At the rVV10 level, lithium hafnium chloride (R-3, #148) (-1% uniaxial strain parallel to [11-20]) (remark: without LO-TO splitting) shows a highest Γ-point phonon frequency of 319 cm⁻¹.

At the PET-MAD-S 1.6 (machine-learned potential) level, CdInGaTe2S2 (P1, #1) (remark: without LO-TO splitting) shows a highest Γ-point phonon frequency of 319 cm⁻¹.

At the HSE06 level, strontium zinc oxide (R-3m, #166) ((0001) biaxial strain, ε_∥ = +2.4%, ε_⊥ = 0) shows a calculated minimum direct energy gap of 4.326 eV, an E_strained − E_unstrained of 6.957 meV/atom and an average in-plane stress (tensile positive) of 2.505 GPa. As measured, SrZnO2 (Pnma) has a band gap of 3.95 eV (nanostructure, optical absorption edge).

At the PBEsol level, CuAl2-type iron digermanide ((110) in-plane biaxial strain of +1.6%) shows a lowest zone-centre optic mode frequency (negative when imaginary) of 131.7 cm⁻¹.

According to MACE-MPA-0 (machine-learned potential), Sc3In3BN7 (R3m, #160) has a formation enthalpy of -0.44 eV per atom.

At the PBEsol level, KLaTe2 (potassium lanthanum telluride) (R3m, #160) shows a CBM effective mass of 0.65 mₑ.

At the PET-OMat-S+D3(BJ) (machine-learned potential) level, rhombohedral BaTiO3 (R3m) (-0.8% uniaxial strain along [1-100]) shows an E_strained − E_unstrained of 0.438 meV/atom and a uniaxial stress (+ tensile, − compressive) of -1.298 GPa.

At the HISS+SOC level, GeSb2Se4 (R-3m, #166) shows a calculated minimum direct energy gap of 0.446 eV.

According to r2SCAN, AuAsTe4 (C2/m, #12) has a near-Fermi-level density of states (DOS, window half-width ≈ 0.2 eV) of 0.485 states/eV per atom.

At the PET-MAD-S 1.6 (machine-learned potential) level, intermetallic MgAuZn2 (I4/mmm, #139) shows a C44 of 28.21 GPa, a polycrystalline Poisson's ratio ν (Hill average) of 0.368, a v_L (polycrystal) of 3.465 km s⁻¹, a transverse sound velocity v_t of the polycrystalline aggregate of 1.585 km s⁻¹ and a Debye temperature from elastic constants of 212.0 K.

According to r2SCAN+D3(BJ)-ATM, Zr3TiO8 (zirconium titanium oxide) (P-43m, #215) has a lowest zone-centre optic mode frequency (negative when imaginary) of 144.0 cm⁻¹, an average high-frequency dielectric constant of 5.325, a polarization-averaged long-wavelength refractive index of 2.308 and an optical birefringence (extraordinary minus ordinary) of 0.000.

According to N12, IrMnTe4 (P2/m) has a magnetic moment per atom of 0.48 μB per atom.

According to r2SCAN, ZnGa6SiN8 (P-42m, #111) (remark: doubtful) has a hole effective mass (harmonic mean over directions) of 0.999 mₑ.

According to HSE12s, Y3AgAu2Cu3In3 (Imm2, #44) has a volume of 19.9 Å^3/atom.

At the PBEsol level, CuAlSTe (Cc, #9) shows a calculated electronic band gap of 1.31 eV.

At the LDA level, MoV2N (P4/nmm) (remark: doubtful: it includes the strain energy of another functional's geometry) shows a formation enthalpy of -0.53 eV per atom.

According to rVV10, CeHI2 (P63/mmc, #194) has a calculated density of 5.628 g cm⁻³, a mean nearest-neighbor separation of 2.836 Å, an a of 4.173 Å, a unit-cell parameter c of 15.45 Å and a ⟨d_NN⟩ (Ce site, 3-fold coordination) of 2.409 Å.

According to SevenNet-0 (machine-learned potential), SrSnCl6 (strontium tin chloride) (Fm-3m, #225) has a lowest zone-centre optic mode frequency (negative when imaginary) of -35.37 cm⁻¹.

At the HISS+SOC level, Rb5NaC2O6F2 (Pm, #6) shows a calculated minimum direct energy gap of 5.739 eV.

According to RS-DDH, Cs2Cd2SSe2 (C2/m) has a calculated electronic band gap of 2.88 eV.

According to LDA, V4NbC4 (vanadium niobium carbide) (I4/m, #87) (remark: doubtful: it includes the strain energy of another functional's geometry) has a formation enthalpy of -0.54 eV per atom.

At the r2SCAN level, SnSi5C6 (P3m1, #156) ((0001) in-plane biaxial strain of -1.6%) shows an ε_zz (z normal to the (0001) plane) of 0.342 %.

According to r2SCAN, Mn5S4Se (Cm, #8) (keeping the Cd5S4Se lattice) has a lowest zone-centre optic mode frequency (negative when imaginary) of 68.24 cm⁻¹.

According to r2SCAN, intermetallic Mg2CoAg (P4/mmm, #123) (remark: doubtful: a missing or small moment may come from starting with too little spin, or none) has a near-Fermi-level density of states (DOS, window half-width ≈ 0.2 eV) of 0.441 states/eV per atom, an average electron speed at the Fermi level of 4.960 10⁵ m/s, a Voigt–Reuss–Hill shear modulus of 45.69 GPa, a Young's modulus (Voigt–Reuss–Hill average) of 116.5 GPa, a C11 of 135.7 GPa and a C12 of 62.63 GPa.